Calculated properties

| formula | symmetry | system | method | result | experimental value |
|---|---|---|---|---|---|
| Al2 Ga1 P3 | P3m1 | ε_[0001] = +1%, uniaxial | GW (G₀W₀@PBE) | computed minimum direct band gap 2.901 eV | - |
| O5 Ta2 | Cmmm | under +1.5% shear between [001] and [100] | HSE06 | computed minimum direct band gap 4.294 eV | unstrained O5 Ta2 (Amm2): band gap 4.0 eV (powder, diffuse reflectance) |
| Mg3 O4 Zn1 | Pmm2 | at 8 GPa | LC-ωPBE | computed minimum direct band gap 10.27 eV | - |
| Al1 Co4 Ti3 | Im-3m | - | r²SCAN+SOC | average DOS within approximately ±0.4 eV of the Fermi level 0.461 states/eV per atom; largest single-site spin moment (m_max) 1.162 Bohr magnetons; magnitude of the largest atomic orbital magnetic moment 0.030 Bohr magnetons | - |